Calculated properties

DFT (r2SCAN) run on Ba2ZnP2 (Ibam), neutral Zn vacancy defect (Vac_Zn) finished: vacancy-induced Δμ_tot = 0.00 μ_B
DFT (r2SCAN) run on Pd5AgP (P4/mmm), (100) surface finished: surface energy σ = 1.4 J/m^2
derived from HSE06, and from the study of self-trapping (r2SCAN+rVV10, with the carrier's self-interaction removed), with any spin-orbit correction run on Ca4N2S (I4_1/amd) finished: calculated energy gap, corrected for any spin-orbit coupling, minus the depth of the self-trapped hole (STH) state measured from the VBM = 1.50 eV
r2SCAN+DMFT at 600 K with a fixed double counting run on MnFe5 (Amm2), double counting: fixed, kelvin: 600 finished: magnetic-ion contribution to the states at the poorer edge of the DMFT gap (0 if there is no gap or a wide band sets it) = 0.00 %
DD-RSH-CAM with spin-orbit coupling run on alpha-ZnMoO4 finished: calculated bandgap = 7.1 eV [lab value: optical gap 3.96 eV (roughly, as the cut-off of a 2 mm thickness, at an unstated temperature, by optical transmission, on a single crystal)]
DFT (r2SCAN) run on ZnAu2SiO4 (Pc) finished: formation energy per atom = -1.4 eV per atom
r2SCAN+rVV10 run on BaSrTa2O7 (Cmcm) finished: shear modulus = 75 GPa, Young's modulus (Y) = 191 GPa
DFT (r2SCAN) run on AgCuS (Cmcm) finished: formation energy per atom = -0.2 eV per atom
DFT (r2SCAN) run on SmPtGa4 (Cmcm) finished: formation energy per atom = -0.7 eV per atom
DFT (r2SCAN) run on β-CoGa (110) surface finished: r²SCAN adsorption energy of H = -0.38 eV, r²SCAN adsorption energy of O = 0.06 eV, hydrogen adsorption energy minus oxygen adsorption energy with the r2SCAN meta-GGA functional = -0.44 eV
hybrid DFT (HSE06) run on ZnO (F-43m) finished: hole Fermi surface complexity factor (HSE06) = 2.4, smallest eigenvalue of the HSE06 hole effective mass tensor = 1.59 m0, HSE06 hole effective mass along the heaviest direction = 1.59 m0, min[E_VB1(k) − E_VB2(k)] for the top two valence bands near the VBM (HSE06) = 0.00 eV, assured Nv*K* for holes (HSE06) = 2.4, assured valence-band density of states effective mass at the HSE06 level = 2.88 m0
DFT (r2SCAN) run on Sc3Ni7Si4 (C2/m), (112) surface (remark: on (112), next to Ni, Sc and Si) finished: EFS(H2 dissociation, adjacent fragments, r²SCAN) = -0.47 eV